Computed values

Calculations on Sr6N3ICl2 (P-3m1, trigonal) with r2SCAN yield a cell volume per atom of 24 Å³/atom. With HSE06, we obtain for monoclinic KClO3 (P21/m, monoclinic) a heat of formation of -0.7 eV atom⁻¹. As measured, it has a formation enthalpy of -397.7 kJ/mol (298.15 K, National Bureau of Standards evaluation of thermochemical measurements). With r²SCAN+rVV10, we obtain for LiScBr4 (P2/m, monoclinic) a theoretical band gap of 2.7 eV. Calculations on ZrCl3 (P-62m) with r²SCAN+rVV10 yield a cell volume per atom of 26 Å³/atom. Experiment gives ZrCl3 (C2/m) a volume of 40.84 Å³/atom (diffraction). With HSE06, we obtain for Ba2BeO3 (Cmcm, orthorhombic) a theoretical minimum direct energy gap of 4.27 eV. Calculations on CsTaS3 (P63/mmc, hexagonal) with HSEsol yield a heat of formation of -1.2 eV atom⁻¹. With r2SCAN, we obtain for Na2RuRh3B4 (C2, monoclinic) a cell volume per atom of 14 Å³/atom. With r2SCAN, we obtain for YMnO3 (P21/m, monoclinic) a theoretical minimum direct energy gap of 2.03 eV. When YMnO3 (hexagonal, P63cm) is measured, the optical gap is 1.28 eV (single crystal, 298 K, absorption edge). With r2SCAN, we obtain for Ba5HgSb3 (P63/mcm, hexagonal) a crystal density of 5.81 g cm⁻³, an energy above the convex hull of competing phases of 39 meV per atom, an E_coh per atom of 3.17 eV atom⁻¹ and a Fermi-level density of states of 0.49 per eV per atom. Calculations on ScPt2Sn (P63/mmc, hexagonal) with r2SCAN yield a B_0 of 159 GPa. With r²SCAN+rVV10, we obtain for Rb2CoO3 (C2/m, monoclinic) an E(lowest non-FM order) − E(FM) of -383 meV per magnetic atom. With PBE, we obtain for CsPt2 (Fd-3m, cubic) a cell volume per atom of 22 Å³/atom. With r2SCAN, we obtain for Mn4GeSb3 (P63/mmc, hexagonal) a heat of formation of -0.2 eV atom⁻¹. With r²SCAN+U, we obtain for Eu3Cu2P2N (R-3m, rhombohedral) a total-energy difference between valence configurations (trivalent minus divalent) of 0.19 eV per ion and a volume contraction on going from the divalent to the trivalent state of 9.8 %. With r2SCAN, we obtain for K3Fe4Ni2As6 (C2/m, monoclinic) a cell volume per atom of 21 Å³/atom. With r2SCAN, we obtain for Ra3MoO6 (R-3, rhombohedral) a heat of formation of -2.7 eV atom⁻¹.